[PBEsol] Mn2Mo3O8 (P63mc, hexagonal): lattice constant a = 5.757 angstrom, unit-cell edge length c = 10.078 angstrom; vs observed: a = 5.795 Å (Zn2Mo3O8 type, hexagonal)
[r²SCAN0] Tl (P63/mmc, hexagonal): lattice constant a = 3.536 angstrom, unit-cell edge length c = 5.462 angstrom; vs observed: a = 3.46, c = 5.52 Å (hcp, 298 K)
[PBE] V4O7 (P-1, triclinic): lattice constant a = 5.549 angstrom, lattice constant b = 6.811 angstrom, unit-cell edge length c = 7.053 angstrom, unit cell angle ∠(b, c) = 64.28 deg, lattice angle β = 70.50 deg, interaxial angle gamma = 75.04 deg; vs observed: a = 5.504 Å (four-circle X-ray diffraction, on the paper's own axes)
[revPBE+D3] KSbSe2 (P-1, triclinic): lattice constant a = 6.349 angstrom, lattice constant b = 6.331 angstrom, unit-cell edge length c = 12.380 angstrom, unit cell angle ∠(b, c) = 99.80 deg, lattice angle β = 99.83 deg, interaxial angle gamma = 102.92 deg